DFT results

Formula	Space group	System	Method	Remark	Volume [Å³ per atom]	lab value
NbS2	P63/mmc	-1% uniaxial strain along [11-20]	HSE06+D3(BJ)	-	17.5	-
TaTlO4	P2/c	-	PBEsol	-	12.8	-
cubic double perovskite barium iron molybdenum oxide	-	-0.8% biaxial strain in the (110) plane	MACE-MPA-0 (machine-learned potential)	-	13.7	unstrained Ba2FeMoO6 (Fm-3m): volume = 13.13 Å³/atom (diffraction)
Ti2MnIr2PdGa2	P-4m2	-	r²SCAN	-	14.0	-
Hf3As4	C2/m	-	r²SCAN	-	22.2	-
C18H8N4O2	C2/m	at 4 GPa	LDA	-	7.9	C18H8N4O2 (C2/m) at ambient pressure: volume = 10.04 Å³/atom (296 K, diffraction)
Mn3SiTe4	I-42m	-	PBEsol	not the ground state	28.6	-
Ba2ZnSeO6	Fm-3m	-	PET-OMat-S (machine-learned potential)	-	13.3	-
ordered Ga0.5Al0.5Sb	P-4m2	P-4m2 order with 22% unlike pairs	r²SCAN	-	29.2	-
Tl3AsS3	R3m	-	LAK	-	30.2	volume = 26.41 Å³/atom (diffraction)
Pt5Pd	C2/m	-1.5% uniaxial strain along [010]	EAM (force field)	-	14.9	-
TaW6Nb	P4/mmm	-	vdW-DF3-opt1	-	16.2	-